When GeBiSbSe4 (space group I-4m2) is calculated with PBEsol, the density ρ is 6.489 g/cm^3, the mean nearest-neighbour distance is 2.798 angstrom, the lattice constant a is 5.712 angstrom, the lattice parameter c is 11.28 angstrom and the average first-shell bond length around the Se site is 2.847 angstrom.
When PtNi3Ge4 (space group Pm) (+1% biaxial strain in the (100) plane) is calculated with PBE, the V/N is 15 Å³ per atom.
We ran PBE on ordered Mg0.5Cd0.5Te (space group P4/mmm) (-1.5% uniaxial strain along [001]) and found that its V/N is 28 Å³ per atom.
When Mg2GeSiN4 (space group Pc) is calculated with PBEsol, the effective mass of electrons is 0.30 m₀.
When LaCu2 (space group P6/mmm) (at 4.5 GPa) is calculated with PBEsol, the density of states N(E) averaged over approximately E_F ± 0.2 eV is 0.593 states/eV per atom, the Fermi velocity averaged over the Fermi surface is 5.414 10⁵ m/s, the polarization-averaged intraband plasma energy is 5.399 eV, the ħω_p,ab is 5.784 eV, the bare c-axis plasma frequency ω_p,c is 4.532 eV and the orientation-averaged ρλ product is 10.60 10⁻¹⁶ Ω m².
When Ga3P2N (space group Cmc21) is calculated with PBEsol, the maximum first-shell bond length around gallium is 1.999 angstrom.
When rock salt MgO (+3% uniaxial strain along [111]) is calculated with PET-MAD-S 1.6 (machine-learned potential), the V/N is 9 Å³ per atom. Measurements on unstrained MgO (Fm-3m) find a volume of 9.34 Å³/atom (diffraction).
When InGaAlP3 (space group P3m1) (-2% biaxial strain in the (0001) plane) is calculated with HSE06@PBE, the computed band gap E_g is 1.8 eV.
When NbMoO5 (space group Amm2) is calculated with PBEsol, the density of states N(E) averaged over approximately E_F ± 0.2 eV is 0.289 states/eV per atom and the maximum local spin moment is 0.458 Bohr magnetons.
When In2PF (space group P4/nmm) is calculated with SevenNet-l3i5 (machine-learned potential), the lowest zone-centre optic mode frequency (negative when imaginary) is 11.06 1/cm.
We ran MACE-MPA-0 (machine-learned potential) on MoSiC2 (space group P6_3mc) (+1% biaxial strain in the (0001) plane) and found that its V/N is 12 Å³ per atom.
When Ti2V2Mn2FeCo (space group P4mm) is calculated with SevenNet-0 (machine-learned potential), the V/N is 12 Å³ per atom.